Calculated properties

Q: What does r²SCAN+D3(BJ) give for chalcopyrite MgGeP2 (+1.6% [001] uniaxial strain) (remark: without LO-TO splitting)?
A: The highest-frequency Γ mode without LO–TO splitting is 396 cm^-1.

Task: estimate the PET-OMAD-S (machine-learned potential) result for MoSn2 in I4/mcm, #140.
Answer: wavenumber of the lowest-lying optical phonon at the Brillouin zone centre (negative if imaginary) 103.1 cm^-1

Task: estimate the GGA-PBEsol result for PbOsF6 in R-3, #148 (remark: doubtful).
Answer: highest spin magnetic moment among all atomic sites 1.145 Bohr magnetons

Task: estimate the GGA-PBEsol result for Cu3Al in I4/mmm.
Answer: ab-plane electron-phonon resistivity at 300 K 4.280 uOhm cm, c-axis resistivity due to electron-phonon scattering at 300 K 4.841 uOhm cm, dimensionless electron–phonon coupling λ_el-ph 0.278 and electron mean free path (EMFP) at 300 K 17.39 nm

Q: What does DD-r²SCANH give for TiSiO4 in Pmc21, #26?
A: The calculated direct gap E_g,dir is 5.274 eV.

Q: What does GGA-PBEsol give for Ba4Mg2AgAuSn4 in Imm2 (remark: doubtful: it relaxed to a cell whose proportions differ from the given one's by over 8%)?
A: The B_0 is 34 GPa.

Task: estimate the MACE-MPA-0 (machine-learned potential) result for ordered In0.6Al0.4P0.4As0.6 in R3m, #160.
Answer: volume per atom 25.7 A^3/atom

Task: estimate the GGA-PBEsol result for NbAgCo3Ni in R3m.
Answer: net magnetization 0.38 Bohr magnetons per atom

Q: What does N12-SX give for HP1-SiS2 in P21/c, #14 (+2.4% [010] uniaxial strain)?
A: The calculated band gap is 4.40 eV.

Task: estimate the GGA-PBEsol result for Ga2In2AsSb3 in R3m.
Answer: volume per atom 30.1 A^3/atom

Q: What does GGA-PBEsol give for Ni3PdIn8 in Pm-3m, #221 (remark: doubtful)?
A: The near-Fermi-level density of states (DOS, window half-width ≈ 0.4 eV) is 0.396 states/eV per atom.

Task: estimate the HSE06 hybrid DFT result for FeRh2In in P4/mmm, #123.
Answer: volume per atom 15.0 A^3/atom

Task: estimate the DFT-LDA result for Pd2Cd3 in P-3m1, #164.
Answer: volume per atom 18.4 A^3/atom

Q: What does SevenNet-l3i5 (machine-learned potential) give for Sn3Si4Ge2C3 in Cm, #8?
A: The B_0 is 85 GPa.

Task: estimate the GGA-PBEsol result for Sc2RhPt in P4/mmm, #123.
Answer: θ_D^el 266.0 K

Task: estimate the HSE06 hybrid DFT result for PdAgCu in P3m1.
Answer: volume per atom 15.0 A^3/atom

Task: estimate the PBEsol+SOC result for SrAsH in P21/m, #11.
Answer: wavenumber of the lowest-lying optical phonon at the Brillouin zone centre (negative if imaginary) 60.35 cm^-1

Task: estimate the DFT-LDA result for Al4Se3S2 in C2/m, #12 (fixed In4Se3S2 cell).
Answer: near-Fermi-level density of states (DOS, window half-width ≈ 0.2 eV) 0.288 states/eV per atom

Q: What does r²SCAN50 give for GaBP2 in R3m, #160 (biaxial ε_∥ = +1%, (0001) plane)?
A: The calculated band gap is 3.43 eV.

Q: What does HSE06 hybrid DFT give for SnGe2C in R3m, #160 (biaxial ε_∥ = -2%, (0001) plane)?
A: The calculated band gap is 0.00 eV.

Q: What does r2SCAN meta-GGA give for MgBeSi2As4 in I-4, #82?
A: The lattice parameter a is 5.578 Å, the cell length c is 10.88 Å, the crystal density is 3.816 g/cm^3 and the mean NN distance is 2.356 Å.

Q: What does HSE06 hybrid DFT give for BaAu2 in P6/mmm?
A: The volume per atom is 28.8 A^3/atom.
Experiment gives BaAu2 (P6/mmm) a volume of 27.44 Å³/atom (diffraction).

Task: estimate the GGA-PBEsol result for BaAlGaO4 in P1, #1.
Answer: average distance from Ga to its 4 nearest neighbors 1.841 Å

Q: What does HISS+SOC give for Y2IrNi3 in R-3m, #166?
A: The wavenumber of the lowest-lying optical phonon at the Brillouin zone centre (negative if imaginary) is 100.4 cm^-1.